greenockite (CdS) (-2.4% strain applied along the [11-20] axis) was studied in DFT-PBEsol, where its minimum optical phonon frequency ω_min at the Γ point (imaginary modes negative) equals 39.20 cm-1.
beta-Sn (I41/amd, no. 141) (+2% (001) biaxial strain, out-of-plane dimension fixed) was studied in revTPSS, where its electronic density of states near the Fermi level (within about 0.2 eV) equals 0.485 states/eV per atom and its average band velocity magnitude at EF equals 12.75 10⁵ m/s.
Within DFT-r2SCAN, GaIrTh (P-62m, no. 189) is found to have an electronic density of states near the Fermi level (within about 0.2 eV) of 0.568 states/eV per atom.
AlB3As4 (Pmm2, no. 25) (under an applied pressure of 1.5 GPa) was studied in GFN1-xTB (tight binding), where its minimum optical phonon frequency ω_min at the Γ point (imaginary modes negative) equals -309.0 cm-1.
Within DFT-PBEsol, NbTaP2O10 (Pm, no. 6) is found to have a harmonic average of the effective mass of holes over crystal directions of 3.313 mₑ.
Within DFT-PBEsol, PtCo (P63/mmc, no. 194) (alternating spin-up and spin-down (10-10) planes) is found to have an electronic density of states near the Fermi level (within about 0.4 eV) of 1.734 states/eV per atom, a maximum site-projected spin moment of 1.730 μB and a ΔE vs. the FM-initialized calculation of 264.8 meV per Co atom. As measured, PtCo (P4/mmm) has an ordered moment of 1.7 μB (for Co, on a powder).
Within PET-MAD-S 1.6 (machine-learned potential), Ti2Al3C4 (P63/mmc) is found to have an elastic stiffness c44 of 160.4 GPa, a Poisson's ratio (Hill) of 0.174, a longitudinal sound speed in the polycrystalline material of 9.774 km/s, a polycrystalline shear wave velocity of 6.139 km/s and a Debye temperature from elastic constants of 910.9 K.
Within MACE-MPA-0 (machine-learned potential), PdPTe (Cm, no. 8) (+2% strain applied along the [100] axis) (remark: doubtful: it relaxed to a cell whose proportions differ from the given one's by over 8%) is found to have an elastic strain energy of 0.849 meV/atom and a uniaxial normal stress (compression negative) of 0.647 GPa.
Within PBE+D3(BJ), LiLa4CuO8 (Cmmm) is found to have a calculated band-gap energy of 0.94 eV.
Within PBE0@PBE, ZnAl2O4 spinel (Fd-3m) is found to have a calculated direct gap Eg,dir of 6.706 eV.
Within CHGNet 0.3.0 (machine-learned potential), defect chalcopyrite HgGa2S4 (I-4) (+2% uniaxial strain along [001], other dimensions held) is found to have an elastic strain energy of 1.131 meV/atom and a uniaxial normal stress (compression negative) of 0.736 GPa.
Within DFT-PBE, GaNaS2 (I-42d, no. 122) is found to have a harmonic average of the effective mass of holes over crystal directions of 0.638 mₑ.
Within DFT-r2SCAN, H12CuGeN2O6 (P-1, no. 2) (remark: doubtful: it includes the strain energy of another functional's geometry) is found to have a formation energy of -0.88 eV per atom.
AlIn3Ga2N6 (Pmm2, no. 25) (under an applied pressure of 4 GPa) was studied in DFT-PBEsol, where its atomic volume equals 10.7 Å^3/atom.
An ultrathin sheet of ZrSeTe (in-plane εxx = εyy = +1%) was studied in MS2, where its valence band maximum below the vacuum level equals 4.92 eV.
Within DFT-PBEsol, ScAlN2 (R-3m) is found to have a calculated direct gap Eg,dir of 2.484 eV.
Within DFT (LDA), zinc-blende GaP (F-43m) (-2% uniaxial strain along [110]) (remark: without LO-TO splitting) is found to have a highest Γ-point phonon frequency of 376 cm-1. Experiment gives unstrained GaP (F-43m) a highest zone-centre phonon of 364.2 cm⁻¹ (far-infrared ellipsometry).
Within LDA+U+SOC, half-Heusler CoTiSb (under an applied pressure of 4 GPa) is found to have a harmonic average of the effective mass of holes over crystal directions of 0.815 mₑ. Experimentally, CoTiSb (half-Heusler C1b, F-43m) at ambient pressure has a hole mass of 0.59 m_e (single crystal, light holes, ARPES).
Within DFT-r2SCAN, Zn8S5Se3 (P3m1, no. 156) (biaxially strained by +2% in the (0001) plane) is found to have a calculated direct gap Eg,dir of 2.018 eV.
Within r2SCAN+D3(BJ)-ATM, PtS2 (P-3m1, no. 164) (+1.6% (0001) biaxial strain, out-of-plane dimension fixed) (remark: doubtful: it relaxed to a cell whose proportions differ from the given one's by over 8%) is found to have a minimum optical phonon frequency ω_min at the Γ point (imaginary modes negative) of 297.8 cm-1.
Li5PCl2 (R-3m, no. 166) (under an applied pressure of 6 GPa) was studied in DFT-PBEsol, where its atomic volume equals 14.8 Å^3/atom.
Within DFT (LDA), Sb4N3F3 (C2/m, no. 12) is found to have an atomic volume of 15.1 Å^3/atom.
ReCoB (Pnma) was studied in DFT-PBE, where its formation energy equals -0.27 eV per atom.
Within DFT-HSE06, Cd4SSeTe2 (Pm, no. 6) is found to have a calculated band-gap energy of 0.69 eV.